Calculated properties

Formula; Space group; Case; Theory; Remark; Result; expt.
GeO2; I4/m; -; HSE06; -; cell volume per atom 10 A^3/atom; GeO2 (P42/mnm): volume = 9.20 Å³/atom (diffraction)
YIn2B3O9; #15; -; HSE06; -; formation enthalpy -2.5 eV atom⁻¹; -
LaK3F6; #14; -; r2SCAN; -; bulk modulus 30 GPa; -
Zn2Ag2Sc3(107) surface; #139; -; r2SCAN; -; surface energy σ 1.4 J m⁻²; -
Ti15AlO32; #38; -; r2SCAN+U; the magnetic order is undecided; magnetization M 0.0 μ_B/atom; -
ZrTh2O6; #164; -; r2SCAN; -; cell volume per atom 13 A^3/atom; -
Ga3Sc6Au2AgO15; #8; -; an optimally tuned hybrid (PBE-based); -; "SR exact-exchange weight from optimal tuning 31.5 %; mean-square spread of the Wannier orbital chosen for optimal tuning 1.28 Å²"; -
Hg2GeSe4; #82; -; r2SCAN; -; cell volume per atom 27 A^3/atom; volume = 25.93 Å³/atom (diffraction)
AlLi4CsAs2S; #72; -; r2SCAN+rVV10; -; cell volume per atom 21 A^3/atom; -
W7Ti2N10; #6; neutral Vac_N, N-rich; r2SCAN; -; ΔE_f 2.1 eV; -
Ir2Sm2O7; #227; neutral Vac_O, O-rich; r2SCAN; -; ΔE_f 4.1 eV; -
AlAg5Te4; #1; -; r2SCAN+rVV10; -; "theoretical density 6.72 g cm⁻³; energy relative to competing phases 63 meV per atom; cohesive energy of the solid 3.11 eV atom⁻¹"; -